Simulation summary

BaCr2Bi2O (P4/mmm) by PBEsol → average volume per atom 22.5 A^3/atom
ordered Sn0.5Si0.5O2 (Pmn21) by MACE-MPA-0 (machine-learned potential) → average volume per atom 10.2 A^3/atom
1T-PtSe2 (P-3m1), -1% biaxial strain in the (0001) plane by PBE+D3(BJ) → average volume per atom 19.7 A^3/atom; vs measured: unstrained PtSe2 (P-3m1): volume = 20.18 Å³/atom (diffraction)
wolframite-type scandium orthotantalate (P2/c), +1.5% [001] uniaxial strain by r2SCAN → average volume per atom 11.8 A^3/atom
barium iron tantalate (Ba2FeTaO6) (P4/mmm) by SevenNet-0 (machine-learned potential) (remark: not the ground state) → average volume per atom 13.9 A^3/atom
ordered Si0.25Ge0.75 (P-4m2) by LDA → average volume per atom 21.2 A^3/atom
Ba2LaTaO6 (C2/m), (001)-plane biaxial strain: +2% by PW91 → average volume per atom 16.9 A^3/atom
RbPbI2Br (P4/mmm) by PBE+D3 → average volume per atom 47.4 A^3/atom
D022 niobium trialuminide, pressure: 6 GPa by PET-OMAD-S (machine-learned potential) → average volume per atom 15.0 A^3/atom
Mg2AuCu3 (R-3m), (0001)-plane biaxial strain: +0.75% by PBE → average volume per atom 15.9 A^3/atom
In2TaVO8 (Amm2), -1.2% [010] uniaxial strain by MACE-MPA-0 (machine-learned potential) → average volume per atom 14.9 A^3/atom
GaAl2P3 (Cmc21), Cmc21 ordering, 44% unlike pairs by MACE-MPA-0 (machine-learned potential) → average volume per atom 20.9 A^3/atom
InGa3Te2Se2 (P3m1), (0001)-plane biaxial strain: -1.6% by PBE+D3(BJ) → average volume per atom 27.8 A^3/atom
MgZnO2 (Pmn21) by MACE-MPA-0 (machine-learned potential) → average volume per atom 12.3 A^3/atom
cubic lanthanum cobaltate, pressure: 6 GPa by PET-OMat-S (machine-learned potential) → average volume per atom 10.9 A^3/atom; vs measured: LaCoO3 (Pm-3m) at ambient pressure: volume = 11.15 Å³/atom (diffraction)
B2 YZn (Pm-3m) by PBEsol → average volume per atom 21.8 A^3/atom; vs measured: volume = 22.90 Å³/atom (diffraction)
RuNi3 (Pmmn) by PBEsol → average volume per atom 11.1 A^3/atom
HfPtS4 (P2/m), -0.75% biaxial strain in the (100) plane by r2SCAN+D3(BJ) → average volume per atom 20.3 A^3/atom
bismuth iron oxide (BiFeO3) (R3m), pressure: 12 GPa by PBEsol → average volume per atom 10.7 A^3/atom; vs measured: BiFeO3 (R3c) at ambient pressure: volume = 12.47 Å³/atom (295 K, diffraction)
Zr2InN2 (I4/mmm), pressure: 2 GPa by PBEsol → average volume per atom 15.8 A^3/atom
Zn2Cd2SeTe3 (R3m), (0001)-plane biaxial strain: -2.4% by PBE → average volume per atom 30.3 A^3/atom
ordered HgTe0.25Se0.75 (P-43m) by PBE → average volume per atom 32.6 A^3/atom
alpha-cristobalite-like CO2 (P41212) by PET-MAD-S 1.6 (machine-learned potential) → average volume per atom 7.5 A^3/atom; vs measured: CO2 (Pa-3): volume = 14.82 Å³/atom (150 K, diffraction)
delta-tungsten mononitride, (0001)-plane biaxial strain: +3% by WC → average volume per atom 10.5 A^3/atom; vs measured: unstrained WN (P-6m2): volume = 10.23 Å³/atom (diffraction)